{"compound": "In3PAsSb", "space_group": "C222, No. 21", "method": "HSE06", "theoretical bandgap [eV]": 0.38}
{"compound": "InAl3P3As", "space_group": "Pmm2", "system": "at 4.5 GPa", "method": "WC+SOC", "theoretical bandgap [eV]": 1.14}
{"compound": "ordered SrRu2GeAs0.5P0.5", "space_group": "Amm2, No. 38", "system": "+1% equibiaxial strain in (100)", "method": "HSEsol+SOC", "theoretical bandgap [eV]": 0.00}
{"compound": "Pb3SnSTe3", "space_group": "R3m, No. 160", "method": "HSE06", "theoretical bandgap [eV]": 0.71}
{"compound": "ordered Si0.5Sn0.5", "space_group": "Imm2, No. 44", "system": "at a pressure of 2 GPa", "method": "r2SCAN", "remark": "doubtful: the gap is so narrow that the bands may be crossed or inverted", "theoretical bandgap [eV]": 0.13}
{"compound": "Ra2LaMoO6", "space_group": "Fm-3m, No. 225", "system": "-1% equibiaxial strain in (001)", "method": "SCAN+rVV10", "theoretical bandgap [eV]": 0.00}
{"compound": "magnesium silicon nitride (MgSiN2)", "space_group": "I-42d, No. 122", "system": "at a pressure of 15 GPa", "method": "HISS", "theoretical bandgap [eV]": 5.61, "experimental value": "MgSiN2 (wurtzite-type superstructure, orthorhombic, Pna21) at ambient pressure: band gap = 5.6 eV (powder, X-ray absorption and emission spectroscopy)"}
{"compound": "Sc3ZnGa2", "space_group": "P4/mmm", "method": "PBEsol", "theoretical bandgap [eV]": 0.00}
{"compound": "scheelite strontium tungstate", "space_group": "I41/a, No. 88", "method": "DD-r²SCANH", "theoretical bandgap [eV]": 7.71}
{"compound": "Al2TeSSe", "space_group": "Cc, No. 9", "system": "constrained to the Ga2TeSSe lattice", "method": "LAK", "theoretical bandgap [eV]": 3.10}
{"compound": "SrCuSi", "space_group": "P4/nmm, No. 129", "system": "constrained to the SrIrSi lattice", "method": "HSE12s", "theoretical bandgap [eV]": 0.00}
{"compound": "ordered CaS0.5Se0.5", "space_group": "R-3m, No. 166", "system": "-1.5% equibiaxial strain in (0001)", "method": "HSE06", "theoretical bandgap [eV]": 3.00}
{"compound": "MgLaPt2P2", "space_group": "P-3m1, No. 164", "system": "constrained to the MgLaNi2P2 lattice", "method": "HSE06", "theoretical bandgap [eV]": 0.00}
{"compound": "Ba3Al3Ge2SbO14", "space_group": "P321", "system": "on the lattice of Ba3Ga3Ge2SbO14", "method": "DD-r²SCANH+SOC", "theoretical bandgap [eV]": 7.04}
{"compound": "chalcopyrite zinc tin nitride", "method": "evGW0@r²SCAN", "theoretical bandgap [eV]": 0.97}
{"compound": "SrGa3Si", "space_group": "I4mm, No. 107", "method": "HSE06", "theoretical bandgap [eV]": 0.00}
{"compound": "gold(I) iodide (AuI)", "space_group": "C2/m, No. 12", "method": "GW (G0W0@HSE06)", "theoretical bandgap [eV]": 2.41}
{"compound": "Ba2Ga3Sn", "space_group": "Pmm2", "method": "HSE06", "theoretical bandgap [eV]": 0.00}
{"compound": "Ni2AuGa", "space_group": "P4/mmm, No. 123", "system": "+2.4% equibiaxial strain in (001)", "method": "r2SCAN", "theoretical bandgap [eV]": 0.00}
{"compound": "PtPb2", "space_group": "Fm-3m, No. 225", "method": "HSE12s+SOC", "theoretical bandgap [eV]": 0.00}
{"compound": "ordered In0.5Ga0.5As", "space_group": "Cm, No. 8", "system": "-0.75% equibiaxial strain in (001)", "method": "HSE06", "theoretical bandgap [eV]": 0.70, "experimental value": "In0.5Ga0.5As (alloy, F-43m): band gap = 0.72 eV (polycrystal, 300 K, direct, n = 5e16 to 2.5e18 cm-3, photoconductivity)"}
{"compound": "Ca3Zn2Ga", "space_group": "P4/mmm", "system": "+0.5% biaxial strain in the (100) plane", "method": "HISS", "theoretical bandgap [eV]": 0.00}
{"compound": "Al3AsSb2", "space_group": "I-4m2, No. 119", "system": "uniaxially strained by -1.5% along [001]", "method": "WC", "theoretical bandgap [eV]": 0.90}
{"compound": "ZnCrF6", "space_group": "R-3, No. 148", "method": "MVS", "theoretical bandgap [eV]": 0.00}
{"compound": "MgZn2Se3", "space_group": "Cm, No. 8", "method": "HSE06", "theoretical bandgap [eV]": 2.65}
{"compound": "yttrium(III) selenide (Y2Se3)", "space_group": "R-3c, No. 167", "method": "DD-r²SCANH+SOC", "theoretical bandgap [eV]": 3.17}
{"compound": "Lu2AsBi", "space_group": "R-3m", "method": "PBEsol+D3", "theoretical bandgap [eV]": 0.00}
{"compound": "SrPbSn2O6", "space_group": "Imm2, No. 44", "method": "HSE06", "theoretical bandgap [eV]": 2.68}
{"compound": "Mg3CdSSeTe2", "space_group": "Cm", "method": "HSE06", "theoretical bandgap [eV]": 2.37}
{"compound": "Sr2Pd2Ag", "space_group": "Immm", "system": "+2.25% shear strain between [010] and [100]", "method": "HSE03", "theoretical bandgap [eV]": 0.00}
{"compound": "TiPtGe", "space_group": "P-6m2, No. 187", "method": "HISS+SOC", "theoretical bandgap [eV]": 0.00}
{"compound": "Sc2MnAuC", "space_group": "P4/mmm, No. 123", "system": "at a pressure of 4 GPa", "method": "HSE06", "remark": "not the ground state", "theoretical bandgap [eV]": 0.00}